## Al1 Co2 Fe1 (space group P4/mmm)
SCAN results
mean density of states in a window of roughly ±0.4 eV centred on E_F: 0.297 states/eV per atom
degree of spin polarisation around E_F: 16.03 %
highest spin magnetic moment among all atomic sites: 2.955 Bohr magnetons
measured: CoFe0.5Al0.5 (Pm-3m): ordered moment 2.68 μB (film, 10 nm, for Fe, 300 K, XMCD sum rules)